[PBEsol] Al4SiO8 (space group C2/m): ΔHf = -2.95 eV/atom
[PBE] AlTaO4 (space group C2/m) (remark: doubtful: it includes the strain energy of another functional's geometry): ΔHf = -2.98 eV/atom
[PBE] ordered In₀.₆Ga₀.₄P₀.₆As₀.₄ (space group Cm): ΔHf = -0.28 eV/atom
[PBEsol] HfZr4Ti2N7 (space group Cm): ΔHf = -1.93 eV/atom
[PBE] WTeMo₂O₁₂ (space group Imm2) (remark: doubtful: it includes the strain energy of another functional's geometry): ΔHf = -1.60 eV/atom
[MACE-MPA-0 (machine-learned potential)] ordered Al₀.₃₇₅In₀.₁₂₅Ga₀.₅As (space group R3m): ΔHf = -0.38 eV/atom
[r2SCAN+rVV10] RuC₂ (space group Pmmn) (remark: doubtful: it includes the strain energy of another functional's geometry): ΔHf = 0.50 eV/atom
[SevenNet-l3i5 (machine-learned potential)] fluorite-type PtAl₂ (space group Fm3̄m): ΔHf = -0.92 eV/atom [measured: formation enthalpy -252 kJ/mol (quoted from the de Boer and Pretorius compilations)]